compound, symmetry, case, theory, remark, computed band gap [eV], expt.
GeBi2Te4, R-3m, "sheet, 1 layer", HSE03, -, 1.27, bulk GeBi2Te4 (R-3m): band gap 0.18 eV
(010)-oriented Sr₃As₄ surface, "Fdd2, No. 43", 8.9 Å film, HSE06@PBE, -, 1.22, -
Sb₂Se₂Te, "R3̄m, No. 166", "free-standing 2D crystal, 2 layers", HSE03, -, 0.64, -
Cd3SeTe2, P3m1, -, HSE06@PBE, -, 0.89, -
Si6Ge5C, P1, -, GFN1-xTB (tight binding), -, 0.00, -
ordered GaTe₀.₅Se₀.₅, "P3m1, No. 156", "free-standing 2D crystal, 1 layer", HSE06@PBE, -, 1.92, "GaTe0.5Se0.5 (alloy, monoclinic, C2/m): band gap 1.8 eV (nanostructure, photoluminescence)"
LiCaP, P-62m, "(10-10) surface, 18.0 Å film", PBEsol, -, 1.02, -
hexagonal LiO, P63/mmc, "(11-20) surface, 7.9 Å film", HSE06@PBE, -, 4.02, "bulk LiO (P63/mmc): optical gap 3.0 eV (powder, 295 K, UV/Vis diffuse reflectance)"
MnFe, -, "(101) film, about 8 Å thick ({111} on the underlying cubic axes), with Pd for the outermost Mn", PBEsol, doubtful, 0.00, -
beta-GaS, -, "free-standing 2D crystal, 2 layers", HSE06@PBE, -, 2.83, "GaS (beta-GaS, hexagonal layered, P63/mmc): band gap 2.44 eV (few layers, 10.3 nm, spectroscopic imaging ellipsometry)"
(010)-oriented ZrMo₂N₃ surface, "Cmc2₁, No. 36", 22.5 Å film, r2SCAN, -, 0.00, -
orthorhombic tridymite (SiO2), C2221, -, PBE0@PBE, -, 8.13, SiO2 (phase not stated): band gap 9.0 eV (300 K)
rock-salt SnAs, Fm-3m, "(001) surface, 17.2 Å film", PBEsol, -, 0.00, -
sphalerite ZnTe, -, -, PBEsol, -, 1.24, band gap 2.25 eV (zinc blende)
ordered ZnS₀.₅Se₀.₅, "P6₃mc, No. 186", -, PBE, -, 1.38, -
InGa3Sb4, R3m, -, PBE0, -, 0.63, "Ga0.75In0.25Sb (alloy, F-43m): band gap 0.5 eV (polycrystal, 300 K, electrical and optical)"
(010)-oriented ordered Si₀.₇₅Ge₀.₂₅ surface, "Imm2, No. 44", "19.3 Å film, hydrogen-capped", rSCAN, -, 0.65, -
In4CN3, Pm-3m, -, PBEsol, -, 0.00, -
ordered Mg₀.₅Cd₀.₅GeP₂, "I4̄, No. 82", -, HSE06@PBE, -, 2.13, -
(112̄0)-oriented ordered In₀.₈Ga₀.₂P surface, "R3m, No. 160", 8.3 Å film, PBE+D3(BJ), -, 1.33, "bulk In0.8Ga0.2P (alloy, F-43m): band gap 1.54 eV (single crystal, 300 K, direct, absorption)"
AuCuSn₈, "C222, No. 21", -, revPBE, -, 0.00, -
Ta3GeSi5, -, "(001) film, about 13 Å thick ({0001} on the underlying hexagonal axes), with Ga for the outermost Si", PBE, -, 0.00, -
Ga2SeS, P3m1, "sheet, 1 layer", HSE06@PBE, -, 3.13, -
(010)-oriented ordered In₀.₅Ga₀.₅N surface, "Pmc2₁, No. 26", 17.7 Å film, HSE06@PBE, -, 1.29, "In0.5Ga0.5N (alloy, wurtzite, P63mc): band gap 1.75 eV (film, 295 K, optical absorption)"
AgCuNiSn, F-43m, "(110) surface, 8.9 Å film", r2SCAN, -, 0.00, -
(010)-oriented Ga₃AsSb₂ surface, "Imm2, No. 44", 19.3 Å film, PBE, -, 0.20, -
(112̄0)-oriented ordered In₀.₈Al₀.₂As₀.₄Sb₀.₆ surface, "R3m, No. 160", 6.8 Å film, PBE, -, 0.36, -
3C-SiC, F-43m, -, GLLB-SC, -, 2.54, "band gap 2.2 eV (3C, bulk)"
4H-Ge, P63/mmc, "(0001) surface, 19.7 Å film, hydrogen-capped", HSEsol, -, 0.72, -
(010)-oriented Sc₂InN₃ surface, "Immm, No. 71", 6.9 Å film, PBE, -, 1.16, -
(112̄0)-oriented ZrWC surface, "P3m1, No. 156", 7.8 Å film, PBEsol, -, 0.00, -
InGaAl4B2P8, Pm, -, PBEsol, -, 0.61, -